DFT results

When ordered In0.4Al0.6P (space group R3m, No. 160) (in the In2Al3As5 lattice) is calculated with TASK, the calculated energy band gap is 2.44 eV.

We ran HISS on TlInZnSiTe4 (space group I222) and found that its calculated energy band gap is 0.66 eV.

When GaAlS2Se (space group Cm) (+0.5% biaxial strain in the (100) plane) is calculated with LDA, the calculated energy band gap is 1.65 eV.

We ran revTPSS on AlGeP (space group R3m) (on the lattice of AlSiP) and found that its calculated energy band gap is 0.50 eV.

When RuTaP (space group F-43m, No. 216) (in the TaRuAs lattice) is calculated with DSH, the calculated energy band gap is 1.17 eV.

When LuCuO2 (space group R-3m) is calculated with r2SCAN, the calculated energy band gap is 2.71 eV.

When ordered Cs0.5K0.5CdAs (space group P4mm, No. 99) (in the RbKCd2As2 lattice) is calculated with HSE06, the calculated energy band gap is 0.99 eV.

In the lab, SrTiN2 (P4/nmm) shows a band gap of 1.63 eV (polycrystal, optical absorption edge). We ran WC on SrTiN2 (space group R-3m) and found that its calculated energy band gap is 0.00 eV.